Simulation summary

BaCuZnGa2 [I-4m2]; r2SCAN+SOC; calculated energy band gap: 0.0 eV
Sc<sub>2</sub>SeS<sub>2</sub> [No. 6]; DFT (LDA) (remark: doubtful: it includes the strain energy of another functional's geometry); energy relative to the composition-weighted average of Sc<sub>2</sub>Se<sub>3</sub> and Sc<sub>2</sub>S<sub>3</sub> in their P21/m forms: 4.512 meV atom⁻¹
Al<sub>3</sub>P<sub>2</sub>As [No. 44], at 3 GPa; DFT (r2SCAN); maximum distance from Al to its first-shell neighbors: 2.425 Å; ΔV/V<sub>0</sub>: -3.208 %
tetragonal scheelite BiVO<sub>4</sub> [No. 88], +1% biaxial strain in the (001) plane; r2SCAN+D3(BJ)-ATM; cell volume per atom: 13 Å³/atom; vs experiment: unstrained BiVO4 (Pbcn): volume = 13.51 Å³/atom (diffraction)
InGeS<sub>3</sub> [No. 12]; r2SCAN+D3(BJ); cell volume per atom: 23 Å³/atom
B2 RhAl [No. 221], +1% biaxial strain in the (111) plane; PBEsol+DMFT; largest long-lived d-shell local moment in the paramagnetic state: 0.036 μB; largest unscreened (instantaneous) d-shell local moment: 1.123 μB; quasiparticle mass enhancement: 1.072
CsCl-type PdCu; DFT (PBEsol) (remark: without LO-TO splitting); highest Γ-point phonon frequency: 223 cm-1
Cs<sub>2</sub>VMnF<sub>6</sub> [No. 225]; hybrid DFT (HSE06); lowest zone-centre optic mode frequency (negative when imaginary): 83.77 cm-1
Nb4Co3Ir [I4/mmm], -1.5% uniaxial strain along [110]; r2SCAN+SOC; calculated energy band gap: 0.0 eV
ScAlN<sub>2</sub> [No. 26], +0.75% uniaxial strain along [010]; DD-r2SCANH; calculated minimum direct band gap: 3.703 eV
monoclinic LaNbO<sub>4</sub>, -1.2% biaxial strain in the (001) plane; DD-PBE0; calculated minimum direct band gap: 5.902 eV; vs experiment: LaNbO4 (C2/c): optical gap = 4.35 eV (from a fit that allows for excitons, at an unstated temperature, by diffuse reflectance, on a powder)
Na<sub>2</sub>Pd<sub>3</sub>O<sub>4</sub> [No. 71], +1% uniaxial strain along [001]; r2SCAN+D3(BJ); cell volume per atom: 12 Å³/atom
CdGe<sub>2</sub>O<sub>2</sub>Br<sub>2</sub> [No. 12]; r2SCAN+rVV10; cell volume per atom: 21 Å³/atom
Fr<sub>2</sub>MoCuI<sub>6</sub> [No. 225], at 1.5 GPa; DFT (r2SCAN) (remark: not the ground state); net magnetization: 0.3 Bohr magnetons per atom
RhAg<sub>2</sub>Ga [No. 123]; DFT (PBEsol); calculated energy band gap: 0.0 eV
Co<sub>2</sub>AlGe<sub>2</sub> [No. 164]; DFT (r2SCAN); DOS near E<sub>F</sub> (about ±0.2 eV): 0.377 states/eV per atom
MgCd<sub>2</sub>Zn<sub>5</sub>O<sub>8</sub> [No. 156]; PET-OMat-S+D3(BJ) (machine-learned potential); elastic stiffness coefficient c<sub>44</sub>: 29.43 GPa; Poisson's ratio (Voigt–Reuss–Hill average): 0.369; aggregate compressional wave velocity V<sub>P</sub>: 5.442 km s⁻¹; transverse sound velocity v<sub>t</sub> of the polycrystalline aggregate: 2.480 km s⁻¹; elastic Debye temperature θ<sub>D</sub>: 352.8 K
CoGaGe [F-43m]; SCAN; calculated energy band gap: 0.0 eV
zinc-blende SiGe; PET-OMAD-S (machine-learned potential); cell volume per atom: 21 Å³/atom
Ga7AlTe8 [P3m1]; r2SCAN+D3(BJ); ρ<sub>calc</sub>: 5.222 g/cm3; average nearest-neighbor distance: 2.551 Å; unit-cell parameter a: 4.070 Å; c-axis length: 34.04 Å; mean distance d<sub>avg</sub> of the 3 nearest atoms from the Te site: 2.665 Å
Cs<sub>2</sub>Au<sub>6</sub>Se<sub>3</sub>S [No. 8], on the lattice of Fr2Au6Se3S; DFT (PBEsol); lowest zone-centre optic mode frequency (negative when imaginary): 15.54 cm-1; ⟨ε<sub>∞</sub>⟩: 6.279; n<sub>avg</sub> (long-wavelength limit, mean over directions): 2.506
Zn<sub>2</sub>SnSiSbP<sub>3</sub> [No. 1]; PET-MAD-S 1.6 (machine-learned potential); arithmetic mean of the Voigt and Reuss shear moduli: 39.58 GPa; Young's modulus (Voigt–Reuss–Hill average): 99.06 GPa; highest phonon frequency at q = 0 for the cell used in the calculation: 430.8 cm-1; energy relative to the composition-weighted average of Zn<sub>2</sub>SnSiP<sub>4</sub> and Zn<sub>2</sub>SnSiSb<sub>4</sub> in their I-4 forms: 38.53 meV atom⁻¹; Poisson's ratio (Voigt–Reuss–Hill average): 0.251; aggregate compressional wave velocity V<sub>P</sub>: 5.138 km s⁻¹
SrCaBi<sub>2</sub>B<sub>2</sub>S<sub>8</sub> [No. 8]; DFT (PBEsol); electron effective mass m*: 0.36 m_e
InAlN<sub>2</sub> [No. 160]; r2SCAN+D3(BJ)+SOC; calculated minimum direct band gap: 0.938 eV; vs experiment: Al0.5In0.5N (alloy, wurtzite, P63mc): optical gap = 2.56 eV (film, sputtered on sapphire, degenerate n-type 10^20-10^21 cm-3, Burstein-Moss shifted)